Calculated properties

crystal  space group  case  theory  remark  result  observed
Ba3SrNb2O9  P-3m1  +2.4% biaxial strain in the (0001) plane, other dimensions held  hybrid DFT (HSE06)  -  calculated band-gap energy 4.28 eV  -
ruthenium (Ru)  -  -  DFT-LDA  without LO-TO splitting  maximum zone-center phonon frequency (no LO-TO splitting) 271 cm^-1  -
LiCuP₂  C2/m, #12  -  DFT (PBEsol)  -  volume per atom 17.0 A^3/atom  -
cinnabar-type mercury selenide  -  -1.5% biaxial strain in the (11-20) plane  PBEsol+D3(BJ)  -  volume per atom 23.5 A^3/atom  unstrained HgSe (F-43m): volume 28.15 Å³/atom (diffraction)
ZrNi₂Sb  P6₃/mmc, #194  -  DFT-LDA  -  volume per atom 15.2 A^3/atom  -
Nb₂MoCo  P4/mmm, #123  -  DFT-LDA  -  calculated band-gap energy 0.00 eV  -
Sc₃HfZr₂P₆  C2/m, #12  -  DFT (r2SCAN)  -  formation energy -1.62 eV atom⁻¹  -
BaGeAs2O8  C2/m  +0.5% biaxial strain in the (001) plane  DFT (r2SCAN)  -  lowest zone-center optical phonon frequency (negative if imaginary) 63.86 cm^-1  -
GaAl₂BP₄  P3m1, #156  +0.5% biaxial strain in the (0001) plane  GFN1-xTB (tight binding)  -  elastic strain energy 0.535 meV per atom; mean biaxial stress (tension positive) 0.878 GPa  -
Ge2N2O  Imm2  -0.8% biaxial strain in the (001) plane  DFT-LDA  -  volume per atom 13.5 A^3/atom  unstrained Ge2N2O (Cmc21): volume 13.68 Å³/atom (diffraction)
Ga₃BN₂P₂  P4̄m2, #115  on the lattice of Al3BN2P2  LAK  -  calculated band-gap energy 0.99 eV  -
Sr3CuAg2As3  R32  -3% biaxial strain in the (10-10) plane  DFT (PBEsol)  without LO-TO splitting  maximum zone-center phonon frequency (no LO-TO splitting) 241 cm^-1  -
2H-tungsten diselenide  -  -  evGW0@r2SCAN  -  calculated band-gap energy 1.40 eV  band gap 1.3 eV (2H, time-resolved ARPES)
calcium metagermanate (CaGeO₃)  R3̄, #148  -  DFT (r2SCAN)  -  volume per atom 11.6 A^3/atom  CaGeO3 (Pnma): volume 10.32 Å³/atom (diffraction)
Sc3Bi2Se  Immm  -  r2SCAN+SOC  -  near-Fermi-level density of states (DOS, window half-width ≈ 0.2 eV) 0.430 states/eV per atom  -
SrCaPtCu  F4̄3m, #216  on the lattice of SrCaPtAu  PET-MAD-S 1.6 (machine-learned potential)  without LO-TO splitting  maximum zone-center phonon frequency (no LO-TO splitting) 174 cm^-1  -
MgAg₂GeSe₄  I4̄2m, #121  -  hybrid DFT (HSE06)  -  calculated direct band gap 1.189 eV  -
Ca3Se2Te  P-3m1  -  SOGGA  -  lowest zone-center optical phonon frequency (negative if imaginary) 83.81 cm^-1  -
TaNb₂Hg₆In₃  Cmmm, #65  on the lattice of TaNb2Au6In3  DFT (r2SCAN)  -  average nearest-neighbor distance ⟨dNN⟩ 2.898 Å; ⟨d⟩ from the Hg site to its 12 NNs 2.972 Å  -
BaSe2S  P-421m  -2% uniaxial strain along [100]  PET-OMat-S (machine-learned potential)  -  volume per atom 28.9 A^3/atom  -
Rh₄Bi₄Se₃S  R3, #146  -  hybrid DFT (HSE06)  -  calculated band-gap energy 0.74 eV  -
Ba₂MnTeO₆  Fm3̄m, #225  +0.75% biaxial strain in the (001) plane  hybrid DFT (HSE06)  not the ground state; without LO-TO splitting  maximum zone-center phonon frequency (no LO-TO splitting) 711 cm^-1  -
La₅LuIn₂N₂  I4/mmm, #139  -  DFT (PBEsol)  -  elastic stiffness coefficient c33 142.3 GPa; elastic stiffness coefficient c44 47.73 GPa; νH 0.242; longitudinal sound velocity vl (polycrystalline) 4.289 km/s; transverse acoustic velocity vT in polycrystalline form 2.503 km/s; Debye temperature from elastic wave velocities 282.7 K  -
V₅Ru  Cmmm, #65  -  DFT (PBEsol)  -  bulk elastic modulus 228 GPa  -
Cu2MgGeTe4  I-4  -  PBEsol0  doubtful  calculated band-gap energy 1.40 eV  -
MgCd₄Te₂S₃  Cm, #8  -  PET-OMat-S (machine-learned potential)  -  volume per atom 29.3 A^3/atom  -
RbKCd₂As₂  P4mm, #99  -  DFT (r2SCAN)  without LO-TO splitting  maximum zone-center phonon frequency (no LO-TO splitting) 173 cm^-1  -
GeSbTe₃  R3̄, #148  -  SevenNet-l3i5+D3(BJ) (machine-learned potential)  -  volume per atom 30.8 A^3/atom  -
Ni2GaAl  P63/mmc  -  hybrid DFT (HSE06)  doubtful: it includes the strain energy of another functional's geometry  formation energy -0.51 eV atom⁻¹  -
CuIn₃N₂S₂  P4̄m2, #115  -  DFT (PBEsol)  without LO-TO splitting  maximum zone-center phonon frequency (no LO-TO splitting) 501 cm^-1  -
YRu2AsSi  I4mm  -  DFT (r2SCAN)  -  ρ0λ along c 9.901 10⁻¹⁶ Ω m²  -
CdGa2S4  I-4  on the lattice of CoGa2S4  DFT (PBEsol)  without LO-TO splitting  maximum zone-center phonon frequency (no LO-TO splitting) 401 cm^-1  unstrained CdGa2S4 (I-4): highest zone-centre phonon 363 cm⁻¹ (single crystal, room-temperature Raman)